Simulation summary

r²SCAN predicts that the YCoSn (100) surface (space group Pnma, #62) (film thickness 10.8 Å) has a calculated bandgap energy of 0.00 eV.
PBEsol gives MnRuBi₄ (space group P2/m, #10) a net magnetization of 0.38 μ_B/atom.
HSE06 predicts that the V₄Pd (010) surface (space group Fmmm, #69) (film thickness 8.5 Å) has a D(E) averaged from about 0.2 eV below to about 0.2 eV above E_F of 0.837 states/eV per atom.
B3PW91 predicts that AgGaGeSe₄ (space group I4̄, #82) has a calculated largest energy gap near the Fermi level of 2.482 eV and a calculated E_LUMO − E_HOMO of 2.482 eV. Experiment gives Ag0.5Ga0.5Ge0.5Se2 (alloy, I-42d) a band gap of 1.85 eV (optical absorption).
HSE06 predicts that erbium incorporated on the strontium sublattice (8-fold site) in SrHfO₃ (space group Cmcm, #63) (1 out of 8) (remark: doubtful) has a calculated largest energy gap near the Fermi level of 1.008 eV, a calculated E_LUMO − E_HOMO of 0.000 eV, a net spin magnetization integrated over the cell of 2.232 μ_B and a maximum site-projected spin moment of 2.106 μ_B. Measurements on undoped SrHfO3 (cubic perovskite, Pm-3m) find a band gap of 6.1 eV.
r²SCAN gives the (001) surface of CuPbAsO4 (space group P-1) (15.0 Å film) an ionization energy of 6.43 eV.
AM05 predicts that the Ta₂Mo₃ (0001) surface (space group R3̄m, #166) (film thickness 4.6 Å) (remark: doubtful: it includes the strain energy of another functional's geometry) has a surface energy per unit area of 3.67 J/m².
r2SCANh predicts that silver incorporated on the tellurium sublattice in α-TeO₂ (space group P4₁2₁2, #92) (1 out of 16) has a calculated largest energy gap near the Fermi level of 1.958 eV, a calculated E_LUMO − E_HOMO of 0.832 eV, a net spin magnetization integrated over the cell of 1 μ_B and a maximum site-projected spin moment of 0.208 μ_B. Measurements on TeO2 (P41212) find an optical gap of 3.69 eV (from a Tauc plot for an indirect gap, at room temperature, by diffuse reflectance, on a powder).